Simulation summary

formula  symmetry  system  method  remark  result  measured
Ni<sub>2</sub>Sr<sub>3</sub>O<sub>5</sub>  Immm  under biaxial strain of -2.4% in the (100) plane  DFT (PBE)  -  distance from nickel to the furthest atom in its first coordination sphere 1.916 angstrom; ε<sub>zz</sub> (z normal to the (100) plane) 1.754 %  -
hexagonal YSi<sub>2</sub>  -  -  DFT (PBEsol)  -  formation energy from the elements -0.62 eV/atom  -
CrMn2S3  C2/m  -  WC  doubtful: it includes the strain energy of another functional's geometry  formation energy from the elements -0.62 eV/atom  -
PdAuTa<sub>6</sub>  Pm-3  -  SevenNet-l3i5 (machine-learned potential)  -  frequency of the lowest Γ-point optical mode (negative values denote imaginary frequencies) 31.17 cm^-1  -
SnTiMg<sub>2</sub>O<sub>6</sub>  R3  -  DFT (PBE)  -  formation energy from the elements -2.51 eV/atom  -
In<sub>3</sub>SbS<sub>2</sub>Se<sub>4</sub>  Cm  -  PBE+D3(BJ)  -  mean atomic volume 25.1 A^3/atom  -
Pt<sub>2</sub>Sr<sub>3</sub>S<sub>7</sub>  C2/m  under an applied pressure of 1 GPa  r2SCAN+rVV10  doubtful  average DOS within approximately ±0.4 eV of the Fermi level 0.408 states/eV per atom  -
In<sub>2</sub>Ni<sub>9</sub>Gd  P4/mbm  -  PBE+U  -  lattice constant a 8.233 angstrom; c-axis lattice parameter 4.846 angstrom  a = 8.232, c = 4.834 Å
Co<sub>4</sub>NbTi  F-43m  -  DFT (r2SCAN)  doubtful  formation energy from the elements -0.14 eV/atom  -
Cr<sub>2</sub>Ca<sub>2</sub>O<sub>5</sub>  Pbam  under biaxial strain of +1% in the (001) plane  DFT (r2SCAN)  not the ground state  distance from oxygen to the furthest atom in its first coordination sphere 1.957 angstrom; ε<sub>zz</sub> (z normal to the (001) plane) -0.730 %  -
PdFe<sub>2</sub>Mn  P-6m2  -  DFT (PBE)  doubtful  mean atomic volume 12.3 A^3/atom  -
Mg2SiO4  Fd-3m  -0.8% uniaxial strain along [110]  DFT (PBEsol)  -  effective mass of electrons 0.39 m0  -
MnNi  R-3m  -  DFT (r2SCAN)  doubtful  mean atomic volume 10.4 A^3/atom  MnNi (P4/mmm): volume 11.89 Å³/atom (diffraction)
La2RuAlO6  P4/mmm  at 16 GPa  MACE-MPA-0 (machine-learned potential)  -  mean atomic volume 11.1 A^3/atom  -
rhombohedral Sb  R-3m  under biaxial strain of +3.6% in the (0001) plane  DFT (PBE)  -  ε<sub>zz</sub> (z normal to the (0001) plane) -3.619 %  -
α-quartz SiO<sub>2</sub>  P3<sub>2</sub>21  -  HSE06@PBE  -  computed direct gap E<sub>g</sub>,dir 8.095 eV  SiO2 (P42/mnm): optical gap 8.75 eV (single crystal, 290 K, optical absorption threshold)